3R-tungsten disulfide / PBE+D3(BJ) / average volume per atom: 17.4 Å3/atom; vs experiment: volume = 17.74 Å³/atom (diffraction)
PtIrPd2Ge2Si2 (space group Pm) / PW91 / average volume per atom: 15.9 Å3/atom
NaLiAg2Cl4 (space group Pmm2) / DFT (PBE) / average volume per atom: 21.5 Å3/atom
Au9HgSn2 (space group C2) / PET-OMat-S (machine-learned potential) / average volume per atom: 19.4 Å3/atom
AgO (space group P21/c) / DFT (r2SCAN) / average volume per atom: 13.5 Å3/atom; vs experiment: volume = 13.33 Å³/atom (diffraction)
cubic gallium phosphide / DFT (r2SCAN) / average volume per atom: 20.3 Å3/atom; vs experiment: volume = 20.24 Å³/atom (diffraction)
ZrSi2N4 (space group P21/m) / GFN1-xTB (tight binding) / average volume per atom: 12.8 Å3/atom
HfZrGeSiO8 (space group Pm) / DFT (PBE) / average volume per atom: 10.9 Å3/atom